First-principles data

DFT (LDA) gives a (0001) film of aluminum oxide (Al2O3) (about 13 Å thick) a calculated Eg^dir of 4.923 eV.
DFT (PBEsol) gives the (110) surface of VFeCoSi (F-43m) (4.0 Å film) a density of electronic states g(E) within roughly 0.2 eV on either side of the Fermi level of 0.971 states/eV per atom, a spin polarization near the Fermi level of 3.49 % and a largest local spin magnetic moment μ_spin of 0.400 Bohr magnetons.
HSE06@PBE predicts that a sheet of ordered In0.5Ga0.5S (R3m, #160) (2 layers) (remark: doubtful) has a conduction band minimum below the vacuum level of 4.6 eV.
HSE03 gives the (110) surface of SrB6 (Pm-3m) (14.8 Å film) a work function of 4.9 eV. Measurements on SrB6 (Pm-3m) find a work function of 2.67 eV (Richardson constant 0.14 A/cm2K2).
PET-OMAD-S (machine-learned potential) gives Cr3Si-type Nb3Pt a bulk modulus K of 198 GPa.
MEAM (force field) predicts that the (11-20) facet of Al-Co compound AlCo (P-6m2, #187) (4.1 Å film) has an E_surf of 1.9 J m-2.
DFT (PBE) predicts that a neutral S-on-As antisite in a sheet of AsSbSTe2 (under +1.5% of biaxial strain in its plane, 35-atom cell) (remark: doubtful) has a work function of 5.6 eV.
HSE03 predicts that cadmium at the aluminum position (Cd_Al) (site 1 of 3) in ordered Sc0.25Al0.75N (P3m1, #156) (1 in 12) has a calculated largest Eg near the Fermi energy of 2.721 eV, a calculated electronic gap between occupied and empty levels of 0.000 eV and a largest local spin magnetic moment μ_spin of 0.233 Bohr magnetons.
optB88-vdW gives a neutral O vacancy (next to 2 Ir and 1 Nb) in NbWIr2O8 (Cmmm) (24-atom cell, from the pure elements) (remark: doubtful: it includes the strain energy of another functional's geometry) an E_f of 4.0 eV.
DFT (PBE) gives the Mn-Ir-Al compound Mn3Ir2Al3 (P-6m2, #187) a length of lattice vector a of 4.250 Å and a c lattice constant of 7.803 Å.
PBEsol+D3 predicts that gallium at the germanium position (Ga_Ge) in ilmenite-type ZnGeO3 (1 in 8) has a total spin moment per cell of 0.999 Bohr magnetons and a largest local spin magnetic moment μ_spin of 0.085 Bohr magnetons.
MACE-MPA-0 (machine-learned potential) predicts that ordered TaW0.5Mo0.5P2 (Cm, #8) has a bulk modulus K of 225 GPa.
DFT (PBEsol) predicts that InGaNSb(11-20) surface (R3m, #160) (5.8 Å film) (remark: doubtful) has a work function of 4.7 eV.
AM05 predicts that a (100) film of ordered W0.5Mo0.5Si2 (about 8 Å thick ({001} on the underlying tetragonal axes)) has a density of electronic states g(E) within roughly 0.2 eV on either side of the Fermi level of 0.521 states/eV per atom.
DFT (r2SCAN) predicts that the (11-20) surface of GaInO3 (R3c) (5.3 Å film) has an E_surf of 1.4 J m-2.
DFT (LDA) gives a sheet of MoPI (P63mc, #186) (1 layer) (remark: doubtful: it includes the strain energy of another functional's geometry) a formation energy per atom of 0.0 eV per atom.
r2SCAN+D3(BJ) predicts that a neutral sulfur vacancy defect (Vac_S) (site 7 of 7) in ordered SnS1.75Se0.25 (P3m1, #156) (36-atom cell) has an average nearest-neighbor outward relaxation at the defect site of 0.059 Å and a largest displacement of a host atom of 0.630 Å.
WC gives the (010) facet of Fe-Ni compound Fe3Ni (Cmmm, #65) (3.9 Å film) a calculated band gap of 0.0 eV.
HSE06@PBE gives the (11-20) surface of MgZn3S4 (P3m1) (3.8 Å film) a conduction band minimum below the vacuum level of 2.9 eV.
DFT (PBEsol) predicts that Al4AsSb3 (Amm2) has a length of lattice vector a of 4.272 Å, a lattice parameter b of 8.543 Å, a c lattice constant of 12.06 Å, a volumetric mass density of 4.134 g/cm^3, a mean distance to the closest neighbouring atom of 2.570 Å and a mean interatomic distance between aluminum and its 4 nearest neighbouring atoms of 2.616 Å.
PET-OMat-S (machine-learned potential) predicts that a neutral Te vacancy in wurtzite MgTe (P63mc) (36-atom cell, Te-rich) has an E_f of 3.6 eV.
DFT (r2SCAN) gives sulfur at the fluorine position (S_F) in fluorite CaF2 (1 in 32) a length of lattice vector a of 5.501 Å, a mean distance between the dopant and its 4 nearest neighbours of 2.640 Å and a per-atom volume change ΔV/V0 of 3.445 %.
DFT (PBEsol) gives silver at the zinc position (Ag_Zn) in ordered Mg0.5Zn0.5O (Pmc21, #26) (1 in 8) a calculated largest Eg near the Fermi energy of 1.483 eV and a calculated electronic gap between occupied and empty levels of 0.000 eV. Experimentally, Mg0.5Zn0.5O (alloy, P63mc) has a band gap of 4.5 eV (film).
DFT (PBEsol) predicts that the (100) surface of WMo3N2 (Imm2) (6.3 Å film) has a density of electronic states g(E) within roughly 0.2 eV on either side of the Fermi level of 0.659 states/eV per atom.